compound & symmetry & system & method & remark & result & measured \\
\hline
TlInS$_{2}$-II & - & - & DFT-PBEsol & doubtful & lattice thermal conductivity parallel to c (300 K) 1.059 W/(m·K) & - \\
CaAl2Si2-type BaCd$_{2}$As$_{2}$ & - & - & DFT-PBEsol & doubtful & lattice thermal conductivity parallel to c (300 K) 2.392 W/(m·K) & thermal conductivity 2.8 W/(m K) (polycrystal, 300 K, less the electrons' part) \\
wurtzite CdTe & - & - & DFT-PBEsol & doubtful & lattice thermal conductivity parallel to c (300 K) 5.548 W/(m·K) & CdTe (F-43m): thermal conductivity 6.2 W/(m K) \\
delafossite CuAlO$_{2}$ & No. 166 & (0001) in-plane biaxial strain of +1% & DFT-PBEsol & doubtful & lattice thermal conductivity parallel to c (300 K) 65.82 W/(m·K) & unstrained CuAlO2 (delafossite, R-3m): thermal conductivity 3.5 W/(m K) (298 K) \\
2H-LiNbS$_{2}$ & - & -1.5% uniaxial deformation along [0001] & DFT-PBEsol & doubtful & lattice thermal conductivity parallel to c (300 K) 5.081 W/(m·K) & - \\
anatase HfO2 & I41/amd & - & DFT-PBEsol & doubtful & lattice thermal conductivity parallel to c (300 K) 8.831 W/(m·K) & HfO2 (monoclinic, P21/c): thermal conductivity 1.67 W/(m K) (311 K) \\
Al$_{3}$P$_{2}$Sb & No. 119 & (001) in-plane biaxial strain of +0.8% & DFT-PBEsol & doubtful & lattice thermal conductivity parallel to c (300 K) 13.88 W/(m·K) & - \\
zinc-blende AlP & F-43m & -1% uniaxial strain along [111] & DFT-PBEsol & doubtful & lattice thermal conductivity parallel to c (300 K) 83.72 W/(m·K) & unstrained AlP (zincblende, F-43m): thermal conductivity 90 W/(m K) (298 K) \\
Ge$_{2}$Si & No. 141 & (001) in-plane biaxial strain of +1% & DFT-PBEsol & doubtful & lattice thermal conductivity parallel to c (300 K) 35.38 W/(m·K) & - \\
rhombohedral BaTiO3 & R3m & +1.5% uniaxial strain along [0001] & DFT-PBEsol & doubtful & lattice thermal conductivity parallel to c (300 K) 4.849 W/(m·K) & unstrained BaTiO3 (P4mm): thermal conductivity 2.6 W/(m K) (single crystal, along c, 295 K, frequency-domain thermoreflectance) \\
Zn2STe & P3m1 & at 2 GPa & DFT-PBEsol & doubtful & lattice thermal conductivity parallel to c (300 K) 7.894 W/(m·K) & - \\
delafossite CuGaO2 & R-3m & +1.2% biaxial strain in the (0001) plane & DFT-PBEsol & doubtful & lattice thermal conductivity parallel to c (300 K) 36.86 W/(m·K); mean κ$_{lat}$ of the monoisotopic crystal at room temperature 24.57 W/(m·K) & - \\
YBi$_{2}$O$_{4}$I & No. 123 & - & DFT-PBEsol & doubtful & lattice thermal conductivity parallel to c (300 K) 1.238 W/(m·K) & - \\
wurtzite MgSe & - & under 3 GPa pressure & DFT-PBEsol & doubtful & lattice thermal conductivity parallel to c (300 K) 12.29 W/(m·K) & - \\